Computed values

MgAgZn2Te4 in Ama2 by PBEsol => bulk elastic modulus 46 GPa
MgNbRh2 in #225 by PET-OMat-S (machine-learned potential) => bulk elastic modulus 175 GPa
Li3N in #221 by WC => bulk elastic modulus 41 GPa
ordered Cs0.5K2.5As in #156 by r²SCAN => bulk elastic modulus 14 GPa
Ba4Pt in #221 by HISS => bulk elastic modulus 17 GPa
orthorhombic perovskite MgTiO3 in Pnma by rigid-ion Morse (force field) => bulk elastic modulus 186 GPa; vs experimental value: MgTiO3 (R-3): bulk modulus 161 GPa (single crystal, high-pressure single-crystal X-ray diffraction)
Li2CdSn in Fm-3m by LDA => bulk elastic modulus 50 GPa
SrEu4Ag5 in P4/mmm, on the lattice of SrCa4Ag5 by PET-OMat-S (machine-learned potential) => bulk elastic modulus 44 GPa